When Ti$_{3}$InO in Pm-3m is calculated with HSE06, the magnetic moment is 0.72 Bohr magnetons per atom.

We ran PBEsol on CrTiCN in R3m (at 7.5 GPa) and found that its magnetic moment is 0.21 Bohr magnetons per atom.

We ran revTPSS on SrVF$_{6}$ in R-3m (biaxially strained by +1% in the (11-20) plane) and found that its magnetic moment is 0.12 Bohr magnetons per atom.

We ran r2SCAN-L on RbMoSO$_{6}$ in P312 and found that its magnetic moment is 0.11 Bohr magnetons per atom.

We ran LDA+SOC on Fe$_{5}$Ni in P4/mmm (uniaxial strain ∥ [001]: +1.5%) (remark: not the ground state) and found that its magnetic moment is 2.06 Bohr magnetons per atom.

When Ca$_{5}$VO$_{6}$ in C2/m (uniaxial strain ∥ [010]: +1%) is calculated with HSE06 (remark: not the ground state), the magnetic moment is 0.25 Bohr magnetons per atom.

We ran LDA on D019 WCo$_{3}$ and found that its magnetic moment is 0.15 Bohr magnetons per atom.

When Fe$_{2}$Co in I4/mmm (under an applied pressure of 8 GPa) is calculated with r2SCAN, the magnetic moment is 2.45 Bohr magnetons per atom.

In the lab, unstrained Fe3Ge (Fm-3m) shows a saturation moment per atom of 1.323 μB (saturation magnetisation). We ran WC on Fe3Ge in Fm-3m (+2% biaxial strain in the (110) plane) and found that its magnetic moment is 1.43 Bohr magnetons per atom.

We ran r2SCAN+rVV10 on TiCo4Au in F-43m (remark: doubtful) and found that its magnetic moment is 0.99 Bohr magnetons per atom.

When MnAl2 in P4/mmm is calculated with PBEsol, the magnetic moment is 0.39 Bohr magnetons per atom.

When VTe$_{2}$ in P-3m1 is calculated with HSE06, the magnetic moment is 0.52 Bohr magnetons per atom.

We ran HSE06 on FePt$_{2}$Ni in P4/mmm and found that its magnetic moment is 1.41 Bohr magnetons per atom.

We ran PBEsol+SOC on KGdPo$_{2}$ in P6$_{3}$/mmc and found that its magnetic moment is 1.73 Bohr magnetons per atom.

We ran PBEsol on RuCoAl in Cmcm (biaxially strained by -0.8% in the (001) plane) and found that its magnetic moment is 0.62 Bohr magnetons per atom.

When MnCu$_{4}$In in F-43m is calculated with r2SCAN, the magnetic moment is 0.71 Bohr magnetons per atom.

We ran r2SCAN on PtCo$_{2}$ in Cmcm and found that its magnetic moment is 1.41 Bohr magnetons per atom.

When unstrained Co0.25Pt0.75 (Pm-3m) is measured, the saturation moment per atom is 0.7 μB. When CoPt$_{3}$ in C2/m (biaxially strained by +1.2% in the (001) plane) is calculated with mBEEF (remark: doubtful: the run may have ended in a false, metastable or unconverged electronic or spin state), the magnetic moment is 0.70 Bohr magnetons per atom.

We ran MS-B86bl on VFeF$_{6}$ in R-3 and found that its magnetic moment is 0.38 Bohr magnetons per atom.

We ran sX-LDA on Tl2VF6 in Fm-3m and found that its magnetic moment is 0.11 Bohr magnetons per atom.

When wolframite-type NiWO$_{4}$ (biaxially strained by +0.75% in the (010) plane) is calculated with r2SCAN+rVV10 (remark: not the ground state), the magnetic moment is 0.33 Bohr magnetons per atom.

We ran optPBE-vdW on ZrV$_{2}$O$_{4}$ in Imma (lattice fixed to that of TiV$_{2}$O$_{4}$) and found that its magnetic moment is 0.00 Bohr magnetons per atom.

We ran HISS on VTl2F4 in I4/mmm (+2.4% biaxial strain in the (001) plane, other dimensions held) and found that its magnetic moment is 0.43 Bohr magnetons per atom.

We ran SCAN+rVV10 on CaTiZnGa in F-43m (lattice fixed to that of CaScZnGa) and found that its magnetic moment is 0.35 Bohr magnetons per atom.